First-principles data

Formula & Symmetry & Case & experiment & Theory & Remark & ω_max(Γ) [1/cm] \\
\hline
TaW6Mo & P4/mmm & - & - & HSE06 & without LO-TO splitting & 250 \\
C18H10Cl2N2O4 & P2_1/c & at 6 GPa & - & BEEF-vdW & without LO-TO splitting & 3265 \\
BaTi2TlO6 & Cm & - & - & SevenNet-l3i5 (machine-learned potential) & without LO-TO splitting & 755 \\
Cs2HfF4Cl2 & C2/m & - & - & r2SCAN & without LO-TO splitting & 572 \\
CaMnWO6 & P312 & - & - & PBEsol & without LO-TO splitting & 784 \\
Ti2CrGa2 & P4/mbm & - & - & PET-OMat-S (machine-learned potential) & without LO-TO splitting & 348 \\
PbAgTeF & P4/nmm & - & - & SOGGA & without LO-TO splitting & 226 \\
Cd5SSeTe3 & R3m & - & - & Stillinger-Weber (force field) & without LO-TO splitting & 338 \\
Si3As4 & P-43m & - & - & BLYP & without LO-TO splitting & 389 \\
C10H6B2F4N4 & C2/m & at 6 GPa & - & r2SCAN+D3(BJ) & without LO-TO splitting & 3534 \\
Ti3SiC & Cmcm & - & - & HSE06 & without LO-TO splitting & 652 \\
MoAl8 & I4/mmm & - & - & r2SCAN & without LO-TO splitting & 340 \\
C10H8Br2Fe & P21 & at 2 GPa & C10H8Br2Fe (P21) at ambient pressure: highest zone-centre phonon = 3110 cm⁻¹ (powder, 295 K, FTIR in KBr pellet) & r2SCAN+D3(BJ) & without LO-TO splitting & 3272 \\
BaLuCuTe3 & Cmcm & - & - & PET-OMAD-S (machine-learned potential) & without LO-TO splitting & 149 \\
TaMnCoAl & F-43m & - & - & GAM & without LO-TO splitting & 350 \\
YSbO4 & I4_1/amd & - & - & PBEsol & without LO-TO splitting & 806 \\
C10H6S2 & P-1 & at 4 GPa & - & rVV10 & without LO-TO splitting & 3208 \\
GeBi2S2Te2 & Pmm2 & - & - & PET-OMat-S (machine-learned potential) & without LO-TO splitting & 316 \\
PbCaSn2O6 & P4/mmm & - & - & MACE-MPA-0 (machine-learned potential) & without LO-TO splitting & 763 \\
InB3P3As & Cm & - & - & PET-OMat-S (machine-learned potential) & without LO-TO splitting & 687 \\
Rh3Co13 & Cmm2 & - & - & MACE-MPA-0 (machine-learned potential) & without LO-TO splitting & 273 \\
HgAsN & P3m1 & - & - & PET-OMat-S (machine-learned potential) & doubtful: it relaxed to a cell whose proportions differ from the given one's by over 8%; without LO-TO splitting & 569 \\
VNi5As & P4/mmm & - & - & PET-OMat-S (machine-learned potential) & without LO-TO splitting & 292 \\
Mg2Sn2P3Sb & C2 & - & - & MACE-MPA-0 (machine-learned potential) & without LO-TO splitting & 335 \\
willemite-type zinc orthogermanate & - & -3% uniaxial strain along [0001], other dimensions held & unstrained Zn2GeO4 (R-3): highest zone-centre phonon = 802 cm⁻¹ (micro-Raman) & PBEsol & without LO-TO splitting & 794 \\
InB4PSb4 & I-4 & - & - & PBEsol & without LO-TO splitting & 647 \\
LiAgVF6 & P312 & - & - & CHGNet 0.3.0 (machine-learned potential) & without LO-TO splitting & 491 \\
TaW7 & I4/mmm & - & - & r2SCAN & without LO-TO splitting & 212 \\
FeCo7 & P-6m2 & - & - & MEAM (force field) & without LO-TO splitting & 305 \\
C6H2F4O2 & P2_1/c & +3% biaxial strain in the (010) plane, other dimensions held & - & HSE06+D3(BJ) & without LO-TO splitting & 3583 \\
InAlPAs & Pmm2 & +1.5% uniaxial strain along [001] & - & PBEsol & without LO-TO splitting & 396 \\
CdHg2Zn2Te5 & R3m & - & - & Stillinger-Weber (force field) & without LO-TO splitting & 267 \\